DFT results

| Formula | Space group | Method | Result | experiment |
|---|---|---|---|---|
| monoclinic Hf$_{2}$ZrS$_{2}$Se$_{4}$ | C2/m | r2SCAN+rVV10 | crystal density 6.240 g/cm^3; mean NN distance 2.615 Å; a 13.88 Å; length of lattice vector b 3.723 Å; c 8.855 Å; cell angle beta (conventional cell) 105.6 degrees | - |
| monoclinic ordered In$_{0.25}$Ga$_{0.25}$Al$_{0.5}$Sb$_{0.5}$As$_{0.5}$ | Cm | DFT-PBEsol | crystal density 6.038 g/cm^3; mean NN distance 2.706 Å; a 13.36 Å; length of lattice vector b 3.787 Å; c 7.057 Å; cell angle beta (conventional cell) 103.3 degrees | - |
| orthorhombic ordered Hf$_{0.5}$Ti$_{0.5}$GeO$_{4}$ | Cmm2 | DFT-r2SCAN | crystal density 6.657 g/cm^3; mean NN distance 1.917 Å; a 6.396 Å; length of lattice vector b 6.478 Å; c 6.016 Å; average distance from the Ge site to its 6 nearest neighbors 1.911 Å | - |
| Al5PBi2Sb2 | R3m | DFT-r2SCAN | crystal density 4.810 g/cm^3; mean NN distance 2.600 Å; a 4.319 Å; c 53.04 Å; first-shell ⟨d⟩ at the Al site 2.642 Å | - |
| orthorhombic Ga$_{3}$In$_{3}$SbAs$_{5}$ | Pmm2 | DFT-r2SCAN | crystal density 5.472 g/cm^3; mean NN distance 2.539 Å; a 4.214 Å; length of lattice vector b 12.61 Å; c 5.994 Å; average distance from the Sb site to its 4 nearest neighbors 2.695 Å | - |
| monoclinic GaInPoSe$_{2}$ | Cc | DFT-PBEsol | crystal density 5.862 g/cm^3; mean NN distance 2.516 Å; a 10.74 Å; length of lattice vector b 10.71 Å; c 7.381 Å; cell angle beta (conventional cell) 132.6 degrees | - |
| hexagonal scandium disilicide | P6/mmm | DFT-r2SCAN | crystal density 3.320 g/cm^3; mean NN distance 2.521 Å; a 4.002 Å; c 3.648 Å; average distance from the Si site to its 3 nearest neighbors 2.310 Å | a = 3.66, c = 3.87 Å (diffraction) |
| SrHfCoAs2 | I-4m2 | DFT-r2SCAN | crystal density 7.291 g/cm^3; mean NN distance 2.732 Å; a 3.992 Å; c 13.57 Å; average distance from the Co site to its 8 nearest neighbors 2.703 Å | - |